DFT results

Within HSEsol+SOC, V<sub>6</sub>GaSb (Pm-3) is found to have a calculated bandgap of 0.00 eV. ZnGaAsS (R3m) was studied in DFT-LDA, where its calculated bandgap equals 0.89 eV. B1 PbSe (-3.6% uniaxial strain along [111]) was studied in GFN1-xTB (tight binding), where its V/N equals 25.8 Å³/atom. In the lab, unstrained PbSe (Fm-3m) shows a volume of 28.71 Å³/atom (diffraction). Within r2SCAN+rVV10, Zr<sub>6</sub>Ti<sub>4</sub>AgAu (I4/mmm) is found to have a V/N of 19.9 Å³/atom. CuHg2ScTe4 (Cm) was studied in HSE, where its calculated bandgap equals 1.11 eV. Within GGA-PBEsol, MgZnSnO<sub>4</sub> (Imma) is found to have a V/N of 11.5 Å³/atom. Within vdW-DF3-opt1, BaSrAs2 (P-6m2) (remark: doubtful: the gap is so narrow that the bands may be crossed or inverted) is found to have a calculated bandgap of 0.03 eV. Within r²SCAN, Pb<sub>3</sub>Ge<sub>2</sub>HgTe<sub>6</sub> (C2/m) is found to have a minimum optical phonon frequency ω<sub>min</sub> at the Γ point (imaginary modes negative) of -56.07 1/cm.